{"compound": "CaZnSn2O6", "space_group": "R3", "method": "DFT (PBE)", "mean atomic volume [Å^3/atom]": 12.9}
{"compound": "SnAsSe", "system": "sheet, on the lattice of GeAsSe", "method": "r2SCAN+rVV10", "computed direct gap E_g,dir [eV]": 1.933}
{"compound": "SnSiGe2", "space_group": "P3m1", "method": "MACE-MPA-0 (machine-learned potential)", "mean atomic volume [Å^3/atom]": 25.3}
{"compound": "MoAsI", "space_group": "Pnma", "system": "+1% equibiaxial strain in (001), other strain components zero", "method": "optB88-vdW", "DOS near E_F (about ±0.4 eV) [states/eV per atom]": 0.615}
{"compound": "WMoS4", "system": "2D sheet, uniaxial Δa/a_0 = +0.75%, with a the shortest lattice vector", "method": "DFT (PBE)", "strain energy [meV/atom]": 0.588, "uniaxial stress as force per unit width (positive for tension) [N/m]": 0.955}
{"compound": "Hf2ZrSi2N5", "space_group": "I4/mmm", "method": "DFT (PBE)", "mean atomic volume [Å^3/atom]": 11.0}
{"compound": "Th2AsPTe2", "space_group": "P-4m2", "method": "SevenNet-0 (machine-learned potential)", "mean atomic volume [Å^3/atom]": 27.0}
{"compound": "Rb2Hf2O5", "space_group": "P4/mmm", "method": "DFT (PBEsol)", "c33 [GPa]": 107.9, "c44 [GPa]": 38.54, "VRH Poisson's ratio": 0.296, "longitudinal acoustic velocity (polycrystalline average) [km/s]": 4.737, "polycrystalline transverse sound velocity [km/s]": 2.552, "θ_D from elastic constants [K]": 335.8}
{"compound": "WTaIr2Co4", "space_group": "Amm2", "method": "PW91", "DOS near E_F (about ±0.2 eV) [states/eV per atom]": 0.756, "spin polarization ratio near the Fermi energy [%]": 6.11, "max. atomic spin moment m_s [Bohr magnetons]": 0.252}
{"compound": "Cu2ScAlO4", "space_group": "C2/m", "system": "+0.5% [010] uniaxial strain", "method": "DFT (PBEsol)", "strain energy [meV/atom]": 0.133, "longitudinal stress in uniaxial tension (+) or compression (−) [GPa]": 0.996}
{"compound": "SrCa3Hg2Sn2", "space_group": "P-4m2", "system": "+3% uniaxial strain along [001]", "method": "DFT (PBE)", "remark": "doubtful", "strain energy [meV/atom]": 5.067}
{"compound": "LaLuAl2O6", "space_group": "I-42m", "system": "-2.4% biaxial strain parallel to (100)", "method": "DFT (PBEsol)", "CBM effective mass [m_e]": 0.69}
{"compound": "NaCl-type yttrium antimonide", "method": "PET-OMAD-S (machine-learned potential)", "mean atomic volume [Å^3/atom]": 28.6, "experiment": "volume 29.28 Å³/atom (diffraction)"}
{"compound": "Li4Zn4AsP3", "space_group": "P-43m", "method": "DFT (PBEsol)", "remark": "doubtful: it includes the strain energy of another functional's geometry", "formation energy [eV atom⁻¹]": -0.53}
{"compound": "LuScAl2O6", "space_group": "R3", "method": "DFT (PBEsol)", "density ρ [g cm⁻³]": 6.182, "average nearest-neighbor distance ⟨d_NN⟩ [Å]": 1.926, "lattice parameter a [Å]": 5.146, "c-axis lattice parameter [Å]": 13.00, "mean bond length between the Lu site and its 6 nearest neighbours [Å]": 2.259}
{"compound": "Ge2Bi2Te5", "space_group": "Cm", "system": "+1.6% biaxial strain parallel to (001)", "method": "DFT (PBE)", "mean atomic volume [Å^3/atom]": 34.4}
{"compound": "InBTeF4", "space_group": "F-43m", "method": "r2SCAN meta-GGA", "mean atomic volume [Å^3/atom]": 15.4}
{"compound": "TaSSe", "space_group": "P-6m2", "system": "at 1 GPa", "method": "optB88-vdW", "DOS near E_F (about ±0.2 eV) [states/eV per atom]": 0.810}
{"compound": "Pb2ZrRuO6", "space_group": "P4/mmm", "method": "DFT-LDA", "remark": "doubtful: it includes the strain energy of another functional's geometry", "formation energy [eV atom⁻¹]": -1.96}
{"compound": "PrO2", "space_group": "Fm-3m", "method": "DFT (PBE)", "DOS near E_F (about ±0.2 eV) [states/eV per atom]": 1.845, "mean magnitude of the group velocity on the Fermi surface [10⁵ m/s]": 1.768}
{"compound": "Cd3SSe2", "space_group": "P-3m1", "method": "DFT (PBE)", "remark": "doubtful: it includes the strain energy of another functional's geometry", "formation energy [eV atom⁻¹]": -0.46}
{"compound": "SnZrS2Se2", "space_group": "P3m1", "method": "PBE+D3(BJ)", "formation energy [eV atom⁻¹]": -0.77}
{"compound": "La2RuAlO6", "space_group": "P4/mmm", "method": "DFT (PBE)", "incompressibility [GPa]": 193}
{"compound": "AgIn", "space_group": "Imma", "method": "PET-MAD-S 1.6 (machine-learned potential)", "remark": "doubtful: it relaxed to a cell whose proportions differ from the given one's by over 8%", "total energy with respect to the R-3m-ordered phase [meV/atom]": 11.76}